{"compound": "BaCaY4O8", "space_group": "F-43m", "method": "GGA-PBEsol", "lowest optical phonon at the zone centre (negative if imaginary) [cm⁻¹]": 101.0, "mean electronic relative permittivity": 3.885, "long-wavelength refractive index (mean over directions)": 1.971, "birefringence (extraordinary less ordinary index)": 0.000}
{"compound": "orthorhombic Ti₃Mo₅", "space_group": "#65", "method": "MACE-MPA-0 (machine-learned potential)", "bulk modulus [GPa]": 185}
{"compound": "B2 ruthenium monoaluminide", "system": "-1.6% biaxial strain in the (110) plane", "method": "HSE", "calculated band gap [eV]": 0.0, "lab value": "unstrained RuAl (Pm-3m): band gap = 0 eV (metallic, no gap)"}
{"compound": "rhombohedral ScIn₂Te₄", "space_group": "#166", "method": "rev-vdW-DF2", "volume [Å³ per atom]": 34}
{"compound": "Hf3SiO8", "space_group": "I-42m", "method": "DD-RSH-CAM", "calculated band gap [eV]": 7.7}
{"compound": "hexagonal Hf₃Pt₂NiAl₃", "space_group": "#189", "system": "+0.8% uniaxial strain along [0001]", "method": "HSE", "density of states within about 0.2 eV of the Fermi level [states/eV per atom]": 0.202}
{"compound": "tetragonal BaCrS₂", "space_group": "#129", "system": "-3% biaxial strain in the (001) plane", "method": "TM", "density of states within about 0.2 eV of the Fermi level [states/eV per atom]": 0.139, "spin polarisation near the Fermi level [%]": 54.47, "largest spin moment on one atom [μB]": 3.455, "energy relative to the unstrained cell [meV/atom]": 23.22, "mean in-plane stress, positive in tension [GPa]": -5.496}
{"compound": "chalcopyrite copper thiogallate", "system": "-3.6% biaxial strain in the (110) plane", "method": "HSE", "volume [Å³ per atom]": 18, "lab value": "unstrained CuGaS2 (I-42d): volume = 18.75 Å³/atom (diffraction)"}
{"compound": "hexagonal FeIr₃", "space_group": "#194", "method": "PBEsol+DMFT", "remark": "not the ground state", "largest lasting moment of a d shell in the paramagnet [μB]": 1.099, "largest instantaneous moment of a d shell [μB]": 2.125, "mass enhancement of the quasiparticles": 1.568}
{"compound": "alpha-trisilicon tetranitride", "space_group": "#159", "system": "+3.6% shear strain between [0001] and [11-20]", "method": "MACE-MPA-0 (machine-learned potential)", "energy relative to the unstrained cell [meV/atom]": 5.377, "shear stress [GPa]": 4.511}
{"compound": "monoclinic MoCo₂NiSi₅", "space_group": "#8", "system": "+1% uniaxial strain along [001]", "method": "OFR2", "density of states within about 0.2 eV of the Fermi level [states/eV per atom]": 0.140}
{"compound": "orthorhombic Al₂TaC₂", "space_group": "#44", "method": "RPA@r2SCAN", "energy relative to the C2/c order [meV/atom]": 15.31}
{"compound": "cubic La₂AgSi", "space_group": "#225", "method": "optB86b-vdW", "volume [Å³ per atom]": 26}
{"compound": "tetragonal RhCu₃Pd₂", "space_group": "#123", "method": "GGA-PBEsol", "volume [Å³ per atom]": 13}
{"compound": "FeGa3", "space_group": "P42/mnm", "method": "r²SCAN", "energy of formation [eV per atom]": -0.1, "lab value": "formation enthalpy = -99.2 kJ/mol (powder, 298 K, direct synthesis calorimetry)"}
{"compound": "orthorhombic YLu₂TaO₇", "space_group": "#63", "system": "on the lattice of LaLu2TaO7", "method": "GGA-PBEsol", "hole mass (harmonic mean over directions) [m_e]": 1.561}